- B1 CdO: LDA volume 12.7 Å³ per atom; vs expt.: volume 12.95 Å³/atom (diffraction)
- rock-salt BHf: AM05 density of states within about 0.2 eV of the Fermi level 0.550 states/eV per atom, mean Fermi velocity 6.817 10⁵ m/s